First-principles data

| crystal | symmetry | system | theory | result | observed |
|---|---|---|---|---|---|
| trigonal In$_{2}$AlAsSb$_{2}$ | P3m1, No. 156 | under biaxial strain of -0.8% in the (0001) plane | GGA-PBEsol | a-axis lattice constant 4.378 Å; lattice constant c 10.93 Å; mass per unit volume 5.264 g/cm³; mean nearest-neighbor separation 2.672 Å; smallest first-neighbour distance of arsenic 2.608 Å; maximum first-shell bond length around arsenic 2.645 Å | - |
| rhombohedral LaGaO$_{3}$ | - | under biaxial strain of -1.2% in the (0001) plane | GGA-PBE | a-axis lattice constant 5.533 Å; lattice constant c 13.57 Å; mass per unit volume 7.106 g/cm³; mean nearest-neighbor separation 2.073 Å; smallest first-neighbour distance of oxygen 1.992 Å; maximum first-shell bond length around oxygen 1.992 Å | unstrained LaGaO3 (high-temperature, LaAlO3 type, R-3c): a = 5.579, c = 13.54 Å (high-temperature phase, hexagonal axes); unstrained LaGaO3 (perovskite, Pnma): density = 7.208 g/cm³ (from unit-cell volume) |
| cubic Li$_{8}$S$_{3}$O | Pm$\bar{3}$m, No. 221 | - | GGA-PBE | a-axis lattice constant 5.454 Å; mass per unit volume 1.717 g/cm³; mean nearest-neighbor separation 2.262 Å | - |
| cubic Pd$_{3}$Ir | Pm$\bar{3}$m, No. 221 | - | GGA-PBE | a-axis lattice constant 3.915 Å; mass per unit volume 14.16 g/cm³; mean nearest-neighbor separation 2.768 Å | - |
| Mo3ReS8 | Pmm2 | -3% biaxial strain in the (010) plane | r2SCAN+D3(BJ) | a-axis lattice constant 3.067 Å; cell length b 12.48 Å; lattice constant c 5.334 Å; mass per unit volume 5.942 g/cm³; mean nearest-neighbor separation 2.378 Å; smallest first-neighbour distance of molybdenum 2.380 Å | - |
| orthorhombic Pt$_{3}$Zn$_{3}$GaSn | Amm2, No. 38 | - | GGA-PBE | a-axis lattice constant 4.283 Å; cell length b 7.272 Å; lattice constant c 8.336 Å; mass per unit volume 12.41 g/cm³; mean nearest-neighbor separation 2.647 Å | - |
| Th2S3-type Ti2O3 | Pnma | +1% biaxial strain in the (001) plane | GGA-PBE | a-axis lattice constant 7.957 Å; cell length b 2.881 Å; lattice constant c 8.133 Å; mass per unit volume 5.120 g/cm³; mean nearest-neighbor separation 2.050 Å; smallest first-neighbour distance of oxygen 2.005 Å | Ti2O3 (Pnma): a = 7.825, b = 2.851, c = 8.097 Å (powder, X-ray diffraction, on the paper's own axes); unstrained Ti2O3 (hexagonal, R-3c): density = 4.6 g/cm³ (theoretical density) |
| cubic Mn$_{6}$Rh$_{6}$NiGa$_{2}$ | Fd$\bar{3}$m, No. 227 | - | GGA-PBE | a-axis lattice constant 11.99 Å | - |
| bixbyite Y$_{2}$O$_{3}$ | - | pressure: 4 GPa | GGA-PBEsol | a-axis lattice constant 10.45 Å; mass per unit volume 5.253 g/cm³; mean nearest-neighbor separation 2.218 Å; smallest first-neighbour distance of yttrium 2.215 Å; maximum first-shell bond length around yttrium 2.306 Å; relative change in volume ΔV/V$_{0}$ -2.503 % | Y2O3 (bixbyite, Ia-3) at ambient pressure: a = 10.6 Å (phase in directionally solidified NiO-Y2O3 eutectic, X-ray diffraction); Y2O3 (cubic, Ia-3) at ambient pressure: density = 5 g/cm³ (theoretical density, X-ray and pycnometer) |
| hexagonal RbKCrF$_{6}$ | P6$_{3}$mc, No. 186 | - | PBE+U | a-axis lattice constant 5.981 Å; lattice constant c 9.775 Å | - |
| hexagonal Na$_{3}$Ag$_{3}$NiO$_{4}$ | P6$_{3}$mc, No. 186 | - | PBE+U | a-axis lattice constant 8.799 Å; lattice constant c 5.405 Å | - |
| orthorhombic TlGaTeSe | Ima2, No. 46 | - | GGA-PBEsol | a-axis lattice constant 6.555 Å; cell length b 8.214 Å; lattice constant c 8.178 Å; mass per unit volume 7.250 g/cm³; mean nearest-neighbor separation 2.704 Å | - |
| HfTiO4 | I-4m2 | at 10 GPa | GGA-PBE | a-axis lattice constant 3.871 Å; lattice constant c 9.834 Å; mass per unit volume 6.545 g/cm³; mean nearest-neighbor separation 1.966 Å; smallest first-neighbour distance of oxygen 1.955 Å; maximum first-shell bond length around oxygen 2.127 Å | HfTiO4 (Pbcn) at ambient pressure: density = 7.21 g/cm³ |
| orthorhombic FeTe | Cmme, No. 67 | - | rev-vdW-DF2 | a-axis lattice constant 5.185 Å; cell length b 5.364 Å; lattice constant c 6.278 Å; mass per unit volume 6.978 g/cm³; mean nearest-neighbor separation 2.532 Å; smallest first-neighbour distance of tellurium 2.532 Å | FeTe (tetragonal, P4/nmm): density = 6.8 g/cm³ (298 K) |
| rhombohedral ordered Mg$_{0.75}$Zn$_{0.25}$O | R$\bar{3}$m, No. 166 | under biaxial strain of -2% in the (0001) plane | GGA-PBE | a-axis lattice constant 2.961 Å; lattice constant c 29.82 Å; mass per unit volume 4.450 g/cm³; mean nearest-neighbor separation 2.104 Å; smallest first-neighbour distance of oxygen 2.091 Å; maximum first-shell bond length around oxygen 2.149 Å | - |
| tetragonal ordered Ge$_{2.5}$Si$_{0.5}$N$_{4}$ | I$\bar{4}$, No. 82 | under biaxial strain of -1.5% in the (001) plane | GGA-PBE | a-axis lattice constant 6.730 Å; lattice constant c 6.877 Å; mass per unit volume 5.367 g/cm³; mean nearest-neighbor separation 1.813 Å; smallest first-neighbour distance of silicon 1.762 Å; maximum first-shell bond length around silicon 1.762 Å | - |